{"formula": "LaPtIn", "sg": "P-62m", "xc": "DFT (PBE)", "bulk modulus B [GPa]": 86}
{"formula": "Ga3AlAs4", "sg": "Cm", "case": "+0.5% biaxial strain in the (001) plane", "xc": "MACE-MPA-0 (machine-learned potential)", "wavenumber of the lowest-lying optical phonon at the Brillouin zone centre (negative if imaginary) [1/cm]": 61.72}
{"formula": "AsCd3P", "sg": "Cmme", "xc": "MACE-MPA-0 (machine-learned potential)", "average volume per atom [Å³/atom]": 25.8}
{"formula": "GaInAsSb", "sg": "C2/m", "xc": "PET-OMat-S (machine-learned potential)", "E_f [eV per atom]": 0.05}
{"formula": "BiSbS3", "sg": "C2", "case": "+3% biaxial strain in the (001) plane, other dimensions held", "xc": "optB88-vdW", "electron effective mass [m_0]": 0.37}
{"formula": "AlGaIn2N4", "sg": "Aem2", "xc": "DFT (PBE)", "theoretical band gap [eV]": 0.81}
{"formula": "dimanganese phosphide", "sg": "P-62m", "case": "ferromagnetic order", "xc": "r2SCAN meta-GGA", "remark": "doubtful", "average volume per atom [Å³/atom]": 12.0, "observed": "Mn2P (P-62m): volume = 12.26 Å³/atom (diffraction)"}
{"formula": "zinc-blende GaSb", "sg": "F-43m", "xc": "PBE+D3(BJ)", "empirically estimated Vickers hardness [GPa]": 4.592, "polycrystalline P-wave velocity [km/s]": 4.071, "v_t (polycrystal) [km/s]": 2.345, "elastic-constant Debye temperature T_D [K]": 253.1, "observed": "Knoop hardness = 450 kgf/mm², or 4.41 GPa (25 g load, orientation-dependent), longitudinal speed of sound = 4.26 km/s (298 K), transverse speed of sound = 2.52 km/s, Debye temperature = 266.1 K (zincblende, from elastic constants, referred to 0 K)"}
{"formula": "GeO2Pb", "sg": "Cm", "xc": "HSE06@PBE", "theoretical band gap [eV]": 2.34}
{"formula": "MoN2W", "sg": "Imm2", "case": "uniaxial [010] strain of +1.2%", "xc": "MACE-MPA-0 (machine-learned potential)", "strain energy E_s [meV atom⁻¹]": 3.635, "axial stress under uniaxial loading (tensile positive) [GPa]": 9.838}
{"formula": "NiCu4Al5", "sg": "C2/m", "xc": "DFT (PBE)", "average distance from the Ni site to its 10 nearest neighbors [Å]": 2.517}
{"formula": "manganese(II) iodide", "case": "2D sheet", "xc": "DFT (PBE)", "hole effective mass m_h* harmonically averaged over directions [m_0]": 0.576, "largest atomic spin magnetic moment [μ_B]": 4.204}
{"formula": "Al3InN4", "sg": "Pm", "xc": "DFT (PBEsol)", "electron effective mass [m_0]": 0.24}
{"formula": "Cd2SeTe2Zn", "sg": "Imm2", "case": "sheared by +4.5% between the [010] and [001] axes", "xc": "HSE06@PBE", "theoretical smallest direct gap [eV]": 1.469}
{"formula": "InYAl2N4", "sg": "Cm", "xc": "vdW-DF2", "E_f [eV per atom]": -1.22}
{"formula": "BiO3Ru", "sg": "R3c", "case": "uniaxial [0001] strain of +0.75%", "xc": "DFT (PBE)", "⟨ε_⊥⟩ [%]": -0.162}